Benchmark for Cs2AgNbSe4 (Fddd)

Volume. Calculations give 35.9 Å³/atom with N12, 36.78 Å³/atom with HSE06, 34.45 Å³/atom with r2SCAN+rVV10, 34 Å³/atom with PBEsol, 35.61 Å³/atom with rev-vdW-DF2, 36.17 Å³/atom with r²SCAN, 37.11 Å³/atom with PBE, 35.73 Å³/atom with PET-MAD-S 1.6 (machine-learned potential) and 34.17 Å³/atom with HSEsol. In the lab it is 34.89 Å³/atom (diffraction).